First-principles data

At the GFN1-xTB (tight binding) level, diamond-cubic germanium in Fd-3m (remark: without LO-TO splitting) shows a maximum zone-center phonon frequency (no LO-TO splitting) of 227 1/cm. Experimentally, it has a highest zone-centre phonon of 300.6 cm⁻¹ (diamond, Raman). According to GGA-PBEsol, SnSiO4 in P2_1/c (under an applied pressure of 8 GPa) (remark: without LO-TO splitting) has a maximum zone-center phonon frequency (no LO-TO splitting) of 859 1/cm. At the MACE-MPA-0+D3(BJ) (machine-learned potential) level, BaMgHfTiO6 in F-43m (remark: without LO-TO splitting) shows a maximum zone-center phonon frequency (no LO-TO splitting) of 844 1/cm. At the GGA-PBEsol level, Sc3AlN4 in P4/mmm (remark: without LO-TO splitting) shows a maximum zone-center phonon frequency (no LO-TO splitting) of 739 1/cm. According to rigid-ion Morse (force field), SrAl2TiO6 in P4/mmm (remark: without LO-TO splitting) has a maximum zone-center phonon frequency (no LO-TO splitting) of 858 1/cm. At the GGA-PBEsol level, OsGe in P2_13 ((111) biaxial strain, ε = +1.6%) (remark: without LO-TO splitting) shows a maximum zone-center phonon frequency (no LO-TO splitting) of 312 1/cm. At the MACE-MPA-0 (machine-learned potential) level, V3GaO6 in R3 (remark: doubtful; without LO-TO splitting) shows a maximum zone-center phonon frequency (no LO-TO splitting) of 725 1/cm. According to GFN1-xTB (tight binding), zinc-blende InP in F-43m (-3% biaxial strain in the (001) plane) (remark: without LO-TO splitting) has a maximum zone-center phonon frequency (no LO-TO splitting) of 350 1/cm. Experimentally, unstrained InP (zinc blende, F-43m) has a highest zone-centre phonon of 305 cm⁻¹ (single crystal, 300 K, Raman scattering). According to SevenNet-0 (machine-learned potential), K2TaBiS6 in P4/mmm (remark: without LO-TO splitting) has a maximum zone-center phonon frequency (no LO-TO splitting) of 376 1/cm. According to GGA-PBEsol, ScInN2 in P4/mmm (remark: without LO-TO splitting) has a maximum zone-center phonon frequency (no LO-TO splitting) of 510 1/cm. At the SevenNet-l3i5 (machine-learned potential) level, TiTaWSi6 in P2 (remark: without LO-TO splitting) shows a maximum zone-center phonon frequency (no LO-TO splitting) of 394 1/cm. At the GGA-PBE level, Cu2AlGaO4 in P-3m1 (remark: without LO-TO splitting) shows a maximum zone-center phonon frequency (no LO-TO splitting) of 747 1/cm. At the PET-OMat-S (machine-learned potential) level, K2WBr3I3 in R3m (remark: without LO-TO splitting) shows a maximum zone-center phonon frequency (no LO-TO splitting) of 193 1/cm. According to PET-OMat-S (machine-learned potential), a sheet of SnSe2 (remark: without LO-TO splitting) has a maximum zone-center phonon frequency (no LO-TO splitting) of 251 1/cm. At the GGA-PBEsol level, ScYAl2O6 in P-3m1 (remark: without LO-TO splitting) shows a maximum zone-center phonon frequency (no LO-TO splitting) of 813 1/cm. At the DFT-LDA level, In3Sn in Cmmm ((010) biaxial strain, ε = -1.5%) (remark: without LO-TO splitting) shows a maximum zone-center phonon frequency (no LO-TO splitting) of 123 1/cm.